DFT results

crystal	space group	system	expt.	theory	remark	result
brucite MgH2O2	-	2D slab, 2L	-	r2SCAN+D3(BJ)	-	ionization potential 4.67 eV
Co2PtPdSi4 (cobalt platinum palladium silicide)	Pm	neutral V_Co (next to 2 Co, 2 Pt and 6 Si), 32-atom supercell	-	r2SCAN meta-GGA	-	DOS near E_F (about ±0.4 eV) 0.279 states/eV per atom
Mg2ZnO3 (magnesium zinc oxide)	P-3m1	(10-10) facet, t_film = 10.4 Å	-	SCAN	doubtful: it includes the strain energy of another functional's geometry	surface energy 2.92 J m⁻²
NbSnS4 (niobium tin sulfide)	P2/m	2D slab, 2L	-	PBE+D3(BJ)	-	work function Φ 5.72 eV
ordered Ta0.5Nb0.5C(11-20) slab	P-6m2	t_film = 5.5 Å	-	RPBE	doubtful: it includes the strain energy of another functional's geometry	surface energy 1.90 J m⁻²
L12 Ag3Mg(1 1 1) slab	-	t_film = 7.1 Å	-	EAM (force field)	-	surface energy 0.76 J m⁻²
Zr6CN5	P2/m	neutral N_i, 24-atom supercell	-	GGA-PBE	-	DOS near E_F (about ±0.4 eV) 0.261 states/eV per atom
Sc3Li2NaN3Cl3(0 1 0) slab	Cm	t_film = 5.0 Å	-	PET-MAD-S 1.6+D3(BJ) (machine-learned potential)	-	surface energy 1.26 J m⁻²
TiTaNbC3 (titanium tantalum niobium carbide)	I4mm	Mo_Ta, 1 out of 5	-	DFT-LDA	-	DOS near E_F (about ±0.4 eV) 0.327 states/eV per atom
HfZrCN	P3m1	(11-20) surface, 8.0 Å film	-	GGA-PBEsol	-	surface energy 3.09 J m⁻²
brucite-type H2CoO2	-	-	formation enthalpy -548.9 kJ/mol (293 K)	rev-vdW-DF2	-	formation energy from the elements -0.86 eV per atom
HfZr2N3 (hafnium zirconium nitride)	P-3m1	(10-10) facet, t_film = 8.4 Å	-	GGA-PBE	-	DOS near E_F (about ±0.2 eV) 0.506 states/eV per atom
TiO2	-	(101) film, about 10 Å thick, with Se for the outermost O	-	GGA-PBEsol	-	calculated bandgap 0.87 eV
intermetallic PtSn4(0 0 1) slab	Ccce	t_film = 6.4 Å	bulk PtSn4 (orthorhombic PtSn4 type, Ccce): band gap 0 eV (metallic, no gap)	r2SCAN+SOC	-	calculated bandgap 0.00 eV
NiSi (nickel silicide)	-	thin film exposing the (001) face, thickness ~8 Å, Pt replacing the outermost Ni atoms	-	PW91	-	work function Φ 4.74 eV
B2 HgLa(1 1 0) slab	-	t_film = 8.3 Å	-	r2SCAN meta-GGA	-	calculated bandgap 0.00 eV
L10 GaMn(1 1 0) slab	P4/mmm	t_film = 13.4 Å	-	GGA-PBEsol	-	DOS near E_F (about ±0.2 eV) 0.622 states/eV per atom; DOS spin polarization near E_F -22.08 %; maximum local spin moment 3.247 μB
Li2Zn2AsP	P-4m2	-	-	PET-OMAD-S (machine-learned potential)	-	arithmetic mean of the Voigt and Reuss shear moduli 47.07 GPa; aggregate Young's modulus Y (VRH) 112.8 GPa; enthalpy of mixing ΔH_mix from the F-43m end members LiZnAs and LiZnP 4.775 meV per atom; ν_H 0.198; polycrystalline longitudinal sound velocity 5.380 km s⁻¹; transverse wave speed c_T in a polycrystalline solid 3.301 km s⁻¹
RuCoSi4	C2/m	(110) surface, 7.1 Å film	-	GGA-PBEsol	-	work function Φ 4.81 eV
B2 FeCo(1 1 0) slab	-	t_film = 4.0 Å	-	MEAM (force field)	-	surface energy 2.38 J m⁻²
Hf3S2Se2Te2	-	As_Te in a sheet, 1 out of 6	-	r2SCAN meta-GGA	-	substitution energy E_sub 0.93 eV
orthorhombic CrVO4	Cmcm	-	ordered moment 2.1 μB (for Cr, 4.2 K)	GGA-PBE	-	maximum local spin moment 2.667 μB
SiO2(0 1 0) slab	Pna2_1	t_film = 14.3 Å	SiO2 (phase not stated): mean surface energy 0.287 J/m² (surface free energy in vacuo)	PW91	-	surface energy 2.05 J m⁻²
ordered HgTe0.75Se0.25	P-43m	-	-	rSCAN	doubtful: it includes the strain energy of another functional's geometry	formation energy from the elements -0.20 eV per atom